Simulation summary

At the PET-MAD-S 1.6 (machine-learned potential) level, PbCaHf2O6 (P4/mmm) shows an average volume per atom of 14 A^3/atom.
According to SevenNet-l3i5 (machine-learned potential), CuGeO2 (#36) has an average volume per atom of 12 A^3/atom.
According to EAM (force field), FeCoPtNi (#47) ((010) biaxial strain, ε = +1.2%) has an average volume per atom of 12 A^3/atom.
According to MACE-MPA-0 (machine-learned potential), HfZrO4 (#7) has an average volume per atom of 12 A^3/atom.
At the PET-MAD-S 1.6 (machine-learned potential) level, AlB3N4 (#156) ((11-20) biaxial strain, ε = +2%) shows an average volume per atom of 7 A^3/atom.
According to GFN1-xTB (tight binding), PtS2 (#164) ((0001) biaxial strain, ε = -1%) has an average volume per atom of 16 A^3/atom. In experiments on unstrained PtS2 (P-3m1), the volume is 18.26 Å³/atom (diffraction).
At the PBE+D3(BJ) level, rock-salt BaS (Fm-3m) shows an average volume per atom of 33 A^3/atom. Experimentally, BaS (Fm-3m) has a volume of 32.58 Å³/atom (diffraction).
According to PET-OMat-S (machine-learned potential), NaNbO3 (#160) ((11-20) biaxial strain, ε = +1.2%) has an average volume per atom of 13 A^3/atom. Measurements on unstrained NaNbO3 (Pbcm) find a volume of 11.92 Å³/atom (diffraction).
According to LDA, CdZn2Te3 (#156) (uniaxial strain ∥ [1-100]: -1%) has an average volume per atom of 29 A^3/atom.
According to PBE, CdZnO2 (#156) has an average volume per atom of 15 A^3/atom.
At the PET-MAD-S 1.6 (machine-learned potential) level, AuAlHf2O6 (#25) (at 5 GPa) shows an average volume per atom of 13 A^3/atom.
At the PBE+D3(BJ) level, TaNbW2Se8 (#25) shows an average volume per atom of 21 A^3/atom.
According to BLYP, Mn3ZnN (#221) (remark: not the ground state; doubtful) has an average volume per atom of 12 A^3/atom. As measured, it has a volume of 11.88 Å³/atom (diffraction).
At the MEAM (force field) level, TiNiAl2 (#139) (uniaxial strain ∥ [001]: +3%) (remark: doubtful: it relaxed to a cell whose proportions differ from the given one's by over 8%) shows an average volume per atom of 15 A^3/atom.
According to PET-OMat-S (machine-learned potential), SrHfO3 (#221) (at 20 GPa) has an average volume per atom of 13 A^3/atom.
At the PBEsol level, Ga4SbP3As2 (Cm) (+1% biaxial strain in the (001) plane) shows an average volume per atom of 23 A^3/atom.
At the PBE level, Ag3In3Bi2 (Pmm2) (at 4 GPa) shows an average volume per atom of 23 A^3/atom.
At the TPSS level, In3AlN4 (#8) shows an average volume per atom of 14 A^3/atom.
At the PBE level, tetragonal BaTiO3 (#99) ((110) biaxial strain, ε = +2%) shows an average volume per atom of 14 A^3/atom. In experiments on unstrained BaTiO3 (P4mm), the volume is 12.81 Å³/atom (298 K, diffraction).
According to PBE, In2AlSb3 (#44) has an average volume per atom of 35 A^3/atom.
According to PET-MAD-S 1.6 (machine-learned potential), TaNbP2 (#156) has an average volume per atom of 20 A^3/atom.
According to PBE, sphalerite (ZnS) has an average volume per atom of 20 A^3/atom. In experiments on it, the volume is 19.78 Å³/atom (diffraction).
At the r2SCAN level, In6AlGaS8 (#38) shows an average volume per atom of 26 A^3/atom.
According to PBEsol, TaNbSb2O10 (Pm) (-1.2% biaxial strain in the (001) plane) has an average volume per atom of 13 A^3/atom.